DFT results

According to MACE-MPA-0 (machine-learned potential), beta-tin nitride (#176) has a compression modulus of 128 GPa. Experiment gives Sn3N4 (γ, spinel, Fd-3m) a bulk modulus of 149 GPa (equation of state).

According to PET-MAD-S 1.6 (machine-learned potential), W2Ti3Si3 (#193) has a compression modulus of 183 GPa.

According to optB86b-vdW, zinc-blende Si0.5Ge0.5 (#216) has a compression modulus of 76 GPa.

At the DFT (PBE) level, Al4CuPt (#123) shows a compression modulus of 108 GPa.

According to MACE-MPA-0 (machine-learned potential), ZnAg2SiSe4 (#82) has a compression modulus of 49 GPa.

According to DFT (PBE), AlZrHf (#46) has a compression modulus of 104 GPa.

According to RPBE, zinc-blende InAs (F-43m) has a compression modulus of 44 GPa. When InAs (F-43m) is measured, the bulk modulus is 57.9 GPa (from measured elastic constants).

At the PET-OMAD-S (machine-learned potential) level, La3SeS2 (#71) shows a compression modulus of 62 GPa.

According to DFT (PBE), Pd2PtFe3 (#123) has a compression modulus of 179 GPa.

At the DFT (r2SCAN) level, CdK4P2 (#166) shows a compression modulus of 18 GPa.

According to DFT (PBE), Al2Ga3ScN6 (#156) has a compression modulus of 170 GPa.

According to MACE-MPA-0+D3(BJ) (machine-learned potential), WCu2S2Se2 (#42) has a compression modulus of 29 GPa.